Computed values

Task: estimate the DFT-r2SCAN result for Sc3AsS2 [Immm, no. 71].
Answer: a-axis length 3.751 angstrom, lattice parameter b 5.307 angstrom and length of lattice vector c 11.24 angstrom

Task: estimate the DFT-r2SCAN result for LiCaSi2 [Pnma, no. 62].
Answer: a-axis length 7.953 angstrom, lattice parameter b 3.799 angstrom and length of lattice vector c 10.65 angstrom
Experimentally, it has a = 7.98, b = 3.8, c = 10.69 Å (diffraction, on the paper's own axes).

Q: What does DFT-PBEsol give for a Te atom occupying an As lattice site (Te_As) (next to 4 Ga) in ordered Ga1.5Al0.5NAs [P3m1, no. 156] (doped with 12.5% tellurium)?
A: The a-axis length is 3.578 angstrom, the length of lattice vector c is 12.10 angstrom, the average distance from the impurity site to the 4 nearest atoms is 2.572 angstrom and the ΔV/V (per-atom volumes) is 2.622 %.

Q: What does DFT-PBEsol give for LuBi3O6 [R-3]?
A: The a-axis length is 10.12 angstrom and the length of lattice vector c is 11.07 angstrom.

Task: estimate the DFT-r2SCAN result for ordered Mg0.5Zn0.5S [Pmc21, no. 26].
Answer: a-axis length 3.904 angstrom, lattice parameter b 6.785 angstrom and length of lattice vector c 6.362 angstrom

Task: estimate the DFT-PBEsol result for BaAu2GaAl [Cmme, no. 67].
Answer: a-axis length 6.528 angstrom, lattice parameter b 6.535 angstrom and length of lattice vector c 10.37 angstrom

Task: estimate the DFT-r2SCAN result for Zr3TiO [Pm-3m, no. 221].
Answer: a-axis length 4.477 angstrom

Q: What does DFT-r2SCAN give for Sn substituting for Al (site 3 of 4) in Ti3Al7 [P-1] (1 in 21)?
A: The a-axis length is 3.910 angstrom, the lattice parameter b is 5.675 angstrom, the length of lattice vector c is 7.523 angstrom, the average distance from the impurity site to the 12 nearest atoms is 2.877 angstrom and the ΔV/V (per-atom volumes) is 1.487 %.

Task: estimate the DFT-r2SCAN result for a Co atom occupying a Ni lattice site (Co_Ni) in MoPtNi4 [F-43m, no. 216] (substitution level 1/16).
Answer: a-axis length 6.570 angstrom, average distance from the impurity site to the 6 nearest atoms 2.316 angstrom and ΔV/V (per-atom volumes) -0.129 %

Task: estimate the DFT-HSE06 result for Mn substituting for Ga (site 1 of 2) in hexagonal Ga2S3 [P61] (1 in 12).
Answer: a-axis length 6.539 angstrom, length of lattice vector c 18.13 angstrom, average distance from the impurity site to the 4 nearest atoms 2.434 angstrom and ΔV/V (per-atom volumes) 0.314 %

Task: estimate the DFT-r2SCAN result for Fe3Co2PtNi6 [Pmm2].
Answer: a-axis length 3.556 angstrom, lattice parameter b 3.587 angstrom and length of lattice vector c 10.67 angstrom

Q: What does DFT-PBEsol give for Ca3Pt2Ni7 [R-3m, no. 166]?
A: The a-axis length is 5.012 angstrom and the length of lattice vector c is 24.56 angstrom.

Task: estimate the DFT-r2SCAN result for an Al atom occupying an In lattice site (Al_In) in CuAl2-type AgIn2 (doped with 25% aluminum).
Answer: a-axis length 6.722 angstrom, length of lattice vector c 5.645 angstrom, average distance from the impurity site to the 15 nearest atoms 3.305 angstrom and ΔV/V (per-atom volumes) -5.637 %

Q: What does DFT-r2SCAN give for divanadium pentoxide [P-1, no. 2]?
A: The a-axis length is 3.552 angstrom, the lattice parameter b is 4.301 angstrom, the length of lattice vector c is 6.030 angstrom, the ρ_calc is 3.431 g/cc, the average nearest-neighbor distance is 1.697 angstrom and the average distance from V to its 6 nearest neighbors is 1.973 angstrom.
In experiments on V2O5 (rhombic, Pmmn), the density is 3.357 g/cm³ (291 K).

Task: estimate the DFT-r2SCAN result for SrCo3B2 [P6/mmm, no. 191].
Answer: a-axis length 5.285 angstrom and length of lattice vector c 2.758 angstrom

Task: estimate the DFT-r2SCAN result for Li substituting for Ag (site 7 of 8) in AuAg8In3 [P3m1] (1 in 32).
Answer: a-axis length 3.049 angstrom, length of lattice vector c 28.06 angstrom, average distance from the impurity site to the 12 nearest atoms 2.976 angstrom and ΔV/V (per-atom volumes) -0.128 %